Computed values

Calculations on Sn3Ge3C2 (R3m) with PBE (remark: doubtful: it includes the strain energy of another functional's geometry) yield an E_mix (ref. Sn₃C₅ and Sn₃Ge₅, both P4̄3m) of 138.5 meV/atom.

Calculations on Sn3S2Se4 (Cm) with r2SCAN+rVV10 yield a calculated minimum direct energy gap of 0.962 eV.

Calculations on an ultrathin sheet of ordered Hf₀.₅Ti₀.₅Te₂ with HSE06 yield an EA of 4.77 eV.

Calculations on a sheet of TiSSe (P3m1) (4 layers) with LDA yield a cleavage energy Ecl of 0.31 J/m2.

With PBE, we obtain for the point defect F_O in TiO₂-II (Pbcn) (1 in 16) an energy of substitution of -0.11 eV.

Calculations on Fe₂CoAu (Pmmm) with EAM (force field) yield a V/N of 12.8 Å³ per atom.

Calculations on the (11-20) surface of Ga3Al2As3Sb2 (R3m) (8.3 Å film) with PBEsol yield an EA of 4.15 eV.

With PBEsol, we obtain for the (0001) surface of D019 Fe3Ga (P63/mmc) (4.1 Å film) a net spin moment of 1.80 μB/atom.

Calculations on Li substituting for Mg in MgSiN2 (R-3m) (1 in 7) with PBEsol yield an energy of substitution of 1.53 eV.

With LDA, we obtain for CsRbSnBr2Cl4 (I-4m2) (remark: doubtful) a hole eff. mass (directional harmonic avg.) of 1.048 mₑ.

With PBEsol, we obtain for the point defect Va_Ba⁰ (10-fold site) in Ba₃TiMoO₈ (R3m) (26-atom cell) a mean outward relaxation of the nearest neighbours around the defect of 0.034 Å and a displacement d_max of the most displaced host atom of 0.151 Å.

Calculations on Ni₃Al₄ (C2/m) with PBEsol yield a V/N of 14.0 Å³ per atom.

Calculations on HfZr₂N₃ (P3̄m1) with PBEsol yield an average DOS within approximately ±0.4 eV of the Fermi level of 0.317 states/eV per atom.

With r2SCAN, we obtain for the point defect Bi_Te (next to 1 Cd and 3 Hg) in HgCd₂STe₂ (P3m1) (1 in 8) a cell length a of 4.461 Å, a c of 11.14 Å, an average of the 4 shortest interatomic distances from the doping site of 2.835 Å and a relative variation of the volume per atom of 0.250 %.

Calculations on I substituting for Te in PtMoSe3Te (P3m1) (1 in 4) with LDA yield an average DOS within approximately ±0.4 eV of the Fermi level of 0.514 states/eV per atom.

Calculations on K₈Ag₂Au₂Bi₃Sb (Cm) with PET-OMat-S+D3(BJ) (machine-learned potential) yield a bulk modulus K of 19 GPa.

Experimentally, bulk Hf3S5Se (alloy, P-3m1) has a band gap of 1.73 eV (300 K, optical absorption edge). With r2SCAN+D3(BJ), we obtain for an ultrathin sheet of Hf₃S₅Se (Cm) (2 layers) a calculated band-gap energy of 1.33 eV.

Calculations on an ultrathin sheet of 2H-WTe₂ (P6₃/mmc) (1 layer) with PBE+rVV10L yield an ionization potential (IP) of 4.73 eV.

Experimentally, ZrRu (Pm-3m) has a formation enthalpy of -150 kJ/mol (calorimetry). With r2SCAN, we obtain for B2 ZrRu (Pm3̄m) an E_f of -0.73 eV/atom.

Calculations on the (0001) C40 NbSi₂ surface (11.0 Å film) with r2SCAN yield a mean nearest-neighbour distance of 2.577 Å, a film thickness measured between the outermost atomic centers of 8.838 Å and a shortest interatomic distance d_min of 2.551 Å.

In the lab, Al2O3 (C2/m) shows a volume of 9.37 Å³/atom (diffraction). With SevenNet-l3i5+D3(BJ) (machine-learned potential), we obtain for θ-Al₂O₃ (C2/m) a V/N of 9.5 Å³ per atom.

With PBE+D3(BJ), we obtain for an ultrathin sheet of ordered Sn₀.₅Ge₀.₅Se₂ (P2/m) (3 layers) (remark: doubtful) an average DOS within approximately ±0.2 eV of the Fermi level of 0.108 states/eV per atom.

With PBEsol, we obtain for the point defect Cuᵢ⁰ in Ge₇C (P4̄3m) (32-atom cell) a displacement d_max of the most displaced host atom of 0.214 Å.

Calculations on the (100) ScVB₂ surface (Pmn2₁) (4.6 Å film) with PBEsol yield a mean nearest-neighbour distance of 1.992 Å, a film thickness measured between the outermost atomic centers of 3.533 Å and a shortest interatomic distance d_min of 1.721 Å.